* uranium trioxide (UO₃) (space group No. 19), (1 0 0) slab, 7.8-Å-thick slab: r2SCAN theoretical energy gap 1.9 eV; vs experiment: bulk UO3 (phase not stated): band gap = 2.3 eV
* trirutile MgBi₂O₆, (0 0 1) slab, 14.7-Å-thick slab: PBEsol+D3(BJ) (remark: doubtful: the gap is so narrow that the bands may be crossed or inverted) theoretical energy gap 0.0 eV; vs experiment: bulk MgBi2O6 (trirutile, P42/mnm): band gap = 1.66 eV (powder, UV-Vis diffuse reflectance)
* 2H-tungsten disulfide (space group No. 194): HSE06+D3(BJ) theoretical energy gap 1.6 eV; vs experiment: band gap = 1.3 eV (2H, bulk)
* TlFeBr₃ (space group No. 62), (0 0 1) slab, 22.6-Å-thick slab: HSE06 theoretical energy gap 3.3 eV
* Ni₅SnSe₂ (space group No. 139): HSE06 theoretical energy gap 0.0 eV
* SrMg₂Ag (space group No. 63), (0 0 1) slab, 8.4-Å-thick slab: PBEsol theoretical energy gap 0.0 eV
* NbW₂Mo (space group No. 216), (1 1 0) slab, 9.0-Å-thick slab: HSE06 theoretical energy gap 0.0 eV
* Pd₄Bi₃ (space group No. 139): HSE06 theoretical energy gap 0.0 eV
* YScTa₂Ir₄Sb₄ (space group No. 6): PBEsol theoretical energy gap 0.7 eV
* Ti4IrRh (space group P4/mmm), (101) surface, 8.7 Å film: LDA theoretical energy gap 0.0 eV
* Pb₂SnS₃ (space group No. 44), (1 0 0) slab, 8.3-Å-thick slab: PBEsol theoretical energy gap 1.0 eV
* Zn5In2Te8 (space group I-4m2): HSE06 theoretical energy gap 1.5 eV
* Sr2CaSe3 (space group Cmcm): HSE06 theoretical energy gap 2.6 eV
* In₂TeSe (space group No. 8), two-dimensional crystal, N = 2 layers: HISS theoretical energy gap 1.9 eV
* Bi2AsS (space group R-3m), (11-20) surface, 4.0 Å film: HSE12s+SOC theoretical energy gap 0.0 eV
* CaAu₂AgAl₂ (space group No. 164), (112̄0) slab, 6.6-Å-thick slab: HSE06 theoretical energy gap 0.0 eV
* Y₆RuGa₂ (space group No. 189), (101̄0) slab, 20.0-Å-thick slab: r2SCAN theoretical energy gap 0.0 eV
* Mg₃SSe₂ (space group No. 9): HSE06 theoretical energy gap 3.8 eV
* Sc₄Pt₂AuAg (space group No. 166), (112̄0) slab, 7.0-Å-thick slab: HSE06 theoretical energy gap 0.0 eV
* SrRh₂Sn₂ (space group No. 139), (1 0 0) slab, 6.6-Å-thick slab: r2SCAN theoretical energy gap 0.0 eV
* CrRh₂, thin (010)-oriented layer, ~14 Å thick ({10-10} of the parent hexagonal lattice): vdW-DF3-opt2 theoretical energy gap 0.0 eV
* barium zirconate (BaZrO₃) (space group No. 167): r2SCAN theoretical energy gap 3.8 eV; vs experiment: BaZrO3 (cubic perovskite, Pm-3m): band gap = 5.3 eV
* BaPtAuAsSb (space group No. 129): WC theoretical energy gap 0.0 eV
* Pt₂AgAuGa₄ (space group No. 6): optPBE-vdW theoretical energy gap 0.0 eV